{"compound": "BiSb3S2Te4", "space_group": "No. 8", "method": "PBE+D3(BJ)", "cell volume per atom [Å³/atom]": 29.1}
{"compound": "(10-10)-oriented wurtzite CdS surface", "system": "10.9 Å film", "method": "PBE+D3", "theoretical min. direct gap [eV]": 1.429, "lab value": "bulk CdS (P63mc): band gap 2.42 eV (bulk)"}
{"compound": "AgBiOTe", "space_group": "P4/nmm", "system": "(100) surface, 8.1 Å film", "method": "DFT (PBEsol)", "EA [eV]": 3.74}
{"compound": "ordered In0.5Ga0.5O", "space_group": "No. 160", "method": "PBE+D3(BJ)", "theoretical E_g [eV]": 0.19}
{"compound": "(11-20)-oriented ordered Ge0.75Si0.25 surface", "space_group": "No. 156", "system": "5.9 Å film, hydrogen-capped", "method": "DFT (PBE)", "ionization energy [eV]": 5.01}
{"compound": "ordered Cd0.5Zn0.5O", "space_group": "No. 156", "system": "neutral antisite Cd on the Zn sublattice (site 2 of 3), 36-atom cell, from the pure elements", "method": "DFT (PBE)", "remark": "doubtful: it includes the strain energy of another functional's geometry", "E_f [eV]": 1.11}
{"compound": "MgMn6AlGa2As3", "space_group": "No. 187", "method": "LAK", "remark": "doubtful: it includes the strain energy of another functional's geometry", "energy of mixing ΔE_mix (reference states: MgMn6Ga3As3 and MgMn6Al3As3, both in space group P-6m2) [meV atom⁻¹]": 3.833}
{"compound": "(10-10)-oriented ScAgGe surface", "space_group": "No. 189", "system": "15.7 Å film", "method": "DFT (PBE)", "work function Φ [eV]": 3.98}
{"compound": "PdTa2S3TeSe2", "system": "atomically thin sheet", "method": "MACE-MPA-0 (machine-learned potential)", "mixing energy relative to isostructural PdTa2S3Se3 and PdTa2S3Te3 sheets [meV atom⁻¹]": -8.928}
{"compound": "TiWAl6", "space_group": "No. 12", "system": "Cd incorporated on the Al sublattice (next to 8 Al, 2 Ti and 2 W), 1 in 18", "method": "LAK", "density of electronic states g(E) within roughly 0.4 eV on either side of the Fermi level [states/eV per atom]": 0.245}
{"compound": "RuAl2", "space_group": "I4/mmm", "system": "(110) surface, 13.3 Å film", "method": "DFT (PBEsol)", "theoretical E_g [eV]": 0.00, "lab value": "bulk RuAl2 (Fddd): band gap 0.3 eV (polycrystal, 95% dense, Arrhenius fit of resistivity above 500 K)"}
{"compound": "NbMoS4", "space_group": "No. 187", "system": "under +3% of biaxial strain in the (0001) plane", "method": "revPBE", "density of electronic states g(E) within roughly 0.4 eV on either side of the Fermi level [states/eV per atom]": 0.376}
{"compound": "(001)-oriented SrRuO3 surface", "space_group": "No. 62", "system": "11.2 Å film", "method": "DFT (PBE)", "magnetic moment per atom [μ_B/atom]": 0.39}
{"compound": "WMo2S2Se4", "system": "neutral Mo-site vacancy (next to 4 S and 2 Se) in a sheet, 27-atom cell", "method": "DFT (PBE)", "z_max − z_min of the atomic positions [Å]": 3.390, "average nearest-neighbor outward relaxation at the defect site [Å]": 0.022, "largest displacement of a host atom [Å]": 0.105}
{"compound": "Bi3SbS2Te2Se2", "space_group": "No. 8", "method": "rev-vdW-DF2", "cell volume per atom [Å³/atom]": 29.6}
{"compound": "MgHgZnTe3", "space_group": "No. 156", "method": "PBE+D3(BJ)", "direction-averaged hole mass m_h (harmonic mean) [mₑ]": 0.145}
{"compound": "VCo2Si6", "space_group": "No. 164", "system": "In incorporated on the Si sublattice (next to 1 Co, 3 Si and 3 V), 1 in 24", "method": "DFT-LDA", "density of electronic states g(E) within roughly 0.4 eV on either side of the Fermi level [states/eV per atom]": 0.482}
{"compound": "ordered GaAs0.4Sb0.6", "space_group": "No. 44", "method": "DFT (PBEsol)", "cell volume per atom [Å³/atom]": 26.1}
{"compound": "zinc-blende CdSe", "space_group": "F-43m", "system": "(110) surface, 8.7 Å film", "method": "HSE06 hybrid DFT", "ionization energy [eV]": 6.31, "lab value": "CdSe (phase not stated): ionisation energy 6.62 eV (single crystal, (110) face, 1x1 surface)"}
{"compound": "NbW2MoSi8", "space_group": "No. 65", "method": "DFT (PBEsol)", "unit cell dimension a [Å]": 4.545, "unit cell dimension b [Å]": 7.903, "lattice parameter c [Å]": 9.087, "ρ [g/cm³]": 7.949, "mean distance to the closest neighbouring atom [Å]": 2.612, "minimum atomic pair distance r_min [Å]": 2.600}
{"compound": "(11-20)-oriented AlBAs2 surface", "space_group": "No. 160", "system": "5.5 Å film", "method": "DFT-LDA", "ionization energy [eV]": 4.48}
{"compound": "CoCuAl", "space_group": "No. 107", "method": "DFT (PBEsol)", "lowest ω_opt(Γ) (< 0 if imaginary) [cm-1]": 210.4}
{"compound": "(100)-oriented CuBiOTe surface", "space_group": "No. 129", "system": "6.0 Å film", "method": "PBE+rVV10L", "remark": "doubtful", "density of electronic states g(E) within roughly 0.2 eV on either side of the Fermi level [states/eV per atom]": 0.141}
{"compound": "CdO", "space_group": "No. 225", "method": "DFT-LDA", "cell volume per atom [Å³/atom]": 12.6, "lab value": "volume 12.95 Å³/atom (diffraction)"}